Formula  Space group  Case  Theory  Result  expt.
Cu2In2S3Se  C2  -  DFT (PBEsol)  unit-cell edge length a 12.47 Å; lattice constant b 5.552 Å; c-axis lattice parameter 5.547 Å  -
TiNbC2  R-3m  -  DFT (r2SCAN)  unit-cell edge length a 3.121 Å; c-axis lattice parameter 15.25 Å  -
Sn3Si4Ge7  Cm  -  DFT (PBEsol)  unit-cell edge length a 17.77 Å; lattice constant b 4.093 Å; c-axis lattice parameter 10.02 Å; lattice angle β of the conventional cell 111.8 °  -
tetragonal lanthanum dicarbide  -  N substituting for C, 1 out of 16  DFT (r2SCAN)  unit-cell edge length a 3.939 Å; c-axis lattice parameter 6.542 Å; average nearest-neighbor distance at the doped site 1.274 Å; atomic volume change ΔΩ/Ω_0 -1.010 %  -
Cd8S4Te3Se  P3m1  P substituting for S (site 2 of 2), 12.5% P  DFT (PBE)  unit-cell edge length a 8.738 Å; c-axis lattice parameter 7.279 Å; average distance from the impurity site to the 4 nearest atoms 2.519 Å; atomic volume change ΔΩ/Ω_0 -0.308 %  -
IrCoSi2  P21  -  DFT (PBE)  unit-cell edge length a 4.598 Å; lattice constant b 4.631 Å; c-axis lattice parameter 4.624 Å; mass density 10.37 g cm⁻³; nearest-neighbor distance averaged over all atoms 2.373 Å; lattice angle β of the conventional cell 90.09 °  -
Zr4Al2CN  P-3m1  -  DFT (PBEsol)  unit-cell edge length a 3.261 Å; c-axis lattice parameter 14.34 Å  -
Hf2TiCN2  Imm2  -  DFT (PBE)  unit-cell edge length a 3.177 Å; lattice constant b 4.511 Å; c-axis lattice parameter 9.518 Å; mass density 10.83 g cm⁻³; nearest-neighbor distance averaged over all atoms 2.218 Å; min. internuclear distance 2.173 Å  -
silver copper sulfide (AgCuS)  Cmcm  -  DFT (r2SCAN)  unit-cell edge length a 3.935 Å; lattice constant b 6.765 Å; c-axis lattice parameter 8.258 Å  a = 4.06, b = 6.66, c = 7.99 Å (diffraction, on the paper's own axes)
TiMoN  I-4m2  -  DFT (PBEsol)  unit-cell edge length a 4.200 Å; c-axis lattice parameter 7.944 Å; mass density 7.479 g cm⁻³; nearest-neighbor distance averaged over all atoms 2.059 Å; min. internuclear distance 2.054 Å  -
YScTa2O8  P2  -  DFT (r2SCAN)  unit-cell edge length a 4.967 Å; lattice constant b 5.676 Å; c-axis lattice parameter 5.190 Å; lattice angle β of the conventional cell 93.26 °  -
GeSi2N4  R3m  O substituting for N (site 3 of 4), 1 out of 16  DFT (r2SCAN)  unit-cell edge length a 5.567 Å; c-axis lattice parameter 14.06 Å; average distance from the impurity site to the 4 nearest atoms 1.992 Å; atomic volume change ΔΩ/Ω_0 2.177 %  -